r2SCAN meta-GGA predicts that In₄TeS₃ (C2/m, monoclinic) (Cm atomic arrangement with 50% mixed pairs) has a density of 5.153 g/cc, a ⟨d_NN⟩ of 2.578 Å, a unit-cell parameter a of 9.906 Å, a unit-cell parameter b of 8.171 Å, a c of 10.88 Å and a β (conventional cell) of 91.27 °. r2SCAN meta-GGA predicts that Cs₂SnCl₆ (I4/mmm, tetragonal) (P21/c before relaxation) has a density of 3.469 g/cc, a ⟨d_NN⟩ of 2.731 Å, a unit-cell parameter a of 7.395 Å, a c of 10.46 Å and a minimum pair distance r_min around Sn sites of 2.454 Å. r2SCAN meta-GGA gives Nb₃Ga₄ (Immm, orthorhombic) a density of 8.085 g/cc, a ⟨d_NN⟩ of 2.511 Å, a unit-cell parameter a of 3.435 Å, a unit-cell parameter b of 3.887 Å, a c of 17.16 Å and an avg. 1NN shell distance (Ga site) of 2.384 Å. DFT (PBEsol) predicts that AlInGa₂PSb₃ (P1, triclinic) (P1 atomic arrangement with 83% mixed pairs) has a density of 5.047 g/cc, a ⟨d_NN⟩ of 2.539 Å, a unit-cell parameter a of 8.577 Å, a unit-cell parameter b of 8.592 Å and a c of 11.32 Å. HSE06 hybrid DFT predicts that titanite-type CaSi₂O₅ (C2/c, monoclinic) has a density of 3.634 g/cc, a ⟨d_NN⟩ of 1.730 Å, a unit-cell parameter a of 6.372 Å, a unit-cell parameter b of 8.391 Å, a c of 6.576 Å and a β (conventional cell) of 113.6 °. In the lab, it shows a = 6.342 Å (single crystal, single-crystal X-ray diffraction at room pressure, on the paper's own axes). r2SCAN meta-GGA predicts that Ba₂MnTeO₆ (Fm3̄m, cubic) has a density of 6.618 g/cc, a ⟨d_NN⟩ of 2.158 Å and a unit-cell parameter a of 8.219 Å. When it is measured, a = 8.207 Å (2.1 K, neutron powder diffraction). HSE06+D3 gives C2H4N2Te2 (P21/c) a density of 3.131 g/cc, a ⟨d_NN⟩ of 1.248 Å, a unit-cell parameter a of 4.440 Å, a unit-cell parameter b of 8.992 Å, a c of 8.742 Å and a β (conventional cell) of 108.9 °. r2SCAN meta-GGA predicts that CaSbAsO₆ (P3̄1m, trigonal) has a density of 4.907 g/cc, a ⟨d_NN⟩ of 1.971 Å, a unit-cell parameter a of 5.050 Å, a c of 10.20 Å and an average Ca-site bond length (6 nearest neighbors) of 2.392 Å. r2SCAN meta-GGA predicts that MgLa₂CoCd (P4/mmm, tetragonal) has a density of 5.757 g/cc, a ⟨d_NN⟩ of 2.784 Å, a unit-cell parameter a of 5.167 Å, a c of 5.115 Å and an average Cd-site bond length (12 nearest neighbors) of 3.642 Å. r2SCAN meta-GGA predicts that Nb4Ru4CN3 (Amm2) has a density of 9.543 g/cc and a ⟨d_NN⟩ of 2.091 Å. r2SCAN meta-GGA predicts that Mg₂Ga (Pnma, orthorhombic) has a density of 3.326 g/cc, a ⟨d_NN⟩ of 2.766 Å, a unit-cell parameter a of 7.728 Å, a unit-cell parameter b of 3.414 Å, a c of 8.955 Å and a minimum pair distance r_min around Ga sites of 2.698 Å. Experiment gives Mg2Ga (P-62c) a density of 3.25 g/cm³ (single crystal, X-ray density). r2SCAN meta-GGA predicts that ZnIrBr6 (P-3) has a density of 5.749 g/cc, a ⟨d_NN⟩ of 2.519 Å, a unit-cell parameter a of 6.394 Å and a c of 18.04 Å. DFT (PBEsol) gives CuHSe (Ama2, orthorhombic) a density of 5.446 g/cc, a ⟨d_NN⟩ of 1.802 Å, a unit-cell parameter a of 5.228 Å, a unit-cell parameter b of 6.096 Å, a c of 5.493 Å and an average Cu-site bond length (12 nearest neighbors) of 2.772 Å. DFT (PBEsol) gives Pb₆SiGeO₂ (P4/mmm, tetragonal) a density of 9.562 g/cc, a ⟨d_NN⟩ of 2.665 Å, a unit-cell parameter a of 4.924 Å, a c of 9.857 Å and an average Pb-site bond length (2 nearest neighbors) of 2.463 Å. r2SCAN meta-GGA gives Mg₂HfO₄ (C2/m, monoclinic) a density of 5.468 g/cc, a ⟨d_NN⟩ of 1.975 Å, a unit-cell parameter a of 10.95 Å, a unit-cell parameter b of 3.290 Å, a c of 5.117 Å and a β (conventional cell) of 106.4 °. r2SCAN meta-GGA predicts that NbGe₇C₈ (P3m1, trigonal) has a density of 5.909 g/cc, a ⟨d_NN⟩ of 1.989 Å, a unit-cell parameter a of 3.243 Å, a c of 21.52 Å and an average Ge-site bond length (4 nearest neighbors) of 1.985 Å. r2SCAN meta-GGA predicts that TaV₂Mo₂Si₁₀ (I4/mmm, tetragonal) has a density of 6.293 g/cc, a ⟨d_NN⟩ of 2.555 Å, a unit-cell parameter a of 3.183 Å, a c of 39.35 Å and an average Mo-site bond length (10 nearest neighbors) of 2.612 Å. HSE06 hybrid DFT gives CdAl₂Te₄ (P4̄2m, tetragonal) a density of 4.888 g/cc, a ⟨d_NN⟩ of 2.672 Å, a unit-cell parameter a of 5.990 Å, a c of 6.408 Å and an average Cd-site bond length (4 nearest neighbors) of 2.823 Å. In the lab, CdAl2Te4 (defect chalcopyrite, I-4) shows a density of 5.1 g/cm³ (structure assignment uncertain). DFT (PBEsol) gives Mn5Co6In (Cmmm) a density of 8.856 g/cc, a ⟨d_NN⟩ of 2.408 Å, a unit-cell parameter a of 4.015 Å, a unit-cell parameter b of 12.06 Å, a c of 5.753 Å and an average In-site bond length (8 nearest neighbors) of 2.559 Å. r2SCAN meta-GGA predicts that Cu₂ZnTiS₂Se₂ (C2, monoclinic) has a density of 4.724 g/cc and a ⟨d_NN⟩ of 2.321 Å. r2SCAN meta-GGA gives MgCoPI (Pmm2) a density of 3.884 g/cc, a ⟨d_NN⟩ of 2.431 Å, a unit-cell parameter a of 3.844 Å, a unit-cell parameter b of 4.292 Å, a c of 6.249 Å and an average Co-site bond length (2 nearest neighbors) of 2.253 Å. r²SCAN+rVV10 gives HfZrSe4 (P2/m) a density of 6.367 g/cc, a ⟨d_NN⟩ of 2.671 Å, a unit-cell parameter a of 6.203 Å, a unit-cell parameter b of 3.770 Å, a c of 6.531 Å and a β (conventional cell) of 90.01 °. r2SCAN meta-GGA predicts that α′-Ag₃In (Pm3̄m, cubic) (+1.2% [110] uniaxial strain) has a density of 9.885 g/cc, a ⟨d_NN⟩ of 2.955 Å, a shortest Ag nearest-neighbour distance of 2.955 Å, a largest Ag–ligand distance in the first coordination shell of 2.997 Å and an average lateral strain of -0.444 %. DFT (PBEsol) predicts that TaMoMn (Imma, orthorhombic) has a density of 12.43 g/cc, a ⟨d_NN⟩ of 2.632 Å, a unit-cell parameter a of 5.032 Å, a unit-cell parameter b of 5.036 Å, a c of 6.999 Å and an average Mo-site bond length (6 nearest neighbors) of 2.502 Å. r2SCAN meta-GGA gives PdSn₃P₄ (I4̄2m, tetragonal) a density of 5.056 g/cc, a ⟨d_NN⟩ of 2.420 Å, a unit-cell parameter a of 5.772 Å, a c of 11.56 Å and an average Sn-site bond length (4 nearest neighbors) of 2.560 Å. r2SCAN meta-GGA gives NaBe4P3 (R-3m) a density of 2.195 g/cc, a ⟨d_NN⟩ of 2.229 Å, a unit-cell parameter a of 3.637 Å, a c of 30.10 Å and an avg. 1NN shell distance (P site) of 2.241 Å. DFT (PBEsol) predicts that Zr₅CrN₆ (C2/m, monoclinic) (remark: not the ground state) has a density of 7.238 g/cc, a ⟨d_NN⟩ of 2.195 Å, a unit-cell parameter a of 5.506 Å, a unit-cell parameter b of 9.542 Å, a c of 5.493 Å and a β (conventional cell) of 109.7 °. r2SCAN meta-GGA predicts that LaBiAl2O6 (Imm2) has a density of 7.538 g/cc, a ⟨d_NN⟩ of 1.985 Å, a unit-cell parameter a of 5.371 Å, a unit-cell parameter b of 7.542 Å, a c of 5.414 Å and an average Al-site bond length (6 nearest neighbors) of 1.909 Å. r2SCAN meta-GGA predicts that Ni₃Al₃Si (R3̄m, rhombohedral) has a density of 5.317 g/cc, a ⟨d_NN⟩ of 2.424 Å, a unit-cell parameter a of 7.897 Å, a c of 4.947 Å and an average Ni-site bond length (8 nearest neighbors) of 2.436 Å. DFT (PBEsol) gives Ag₄Pb (R3̄m, rhombohedral) a density of 11.00 g/cc, a ⟨d_NN⟩ of 2.872 Å, a unit-cell parameter a of 3.081 Å, a c of 35.19 Å and an average Pb-site bond length (12 nearest neighbors) of 3.108 Å. r2SCAN meta-GGA gives Y₃CuS₆ (P1̄, triclinic) a density of 3.908 g/cc, a ⟨d_NN⟩ of 2.496 Å, a unit-cell parameter a of 4.135 Å, a unit-cell parameter b of 6.620 Å, a c of 8.356 Å and an avg. 1NN shell distance (S site) of 2.586 Å. r2SCAN meta-GGA predicts that SrBiCuS₂Se (Cmcm, orthorhombic) has a density of 5.789 g/cc, a ⟨d_NN⟩ of 2.578 Å, a unit-cell parameter a of 4.042 Å, a unit-cell parameter b of 13.27 Å, a c of 10.77 Å and an average Bi-site bond length (6 nearest neighbors) of 2.858 Å.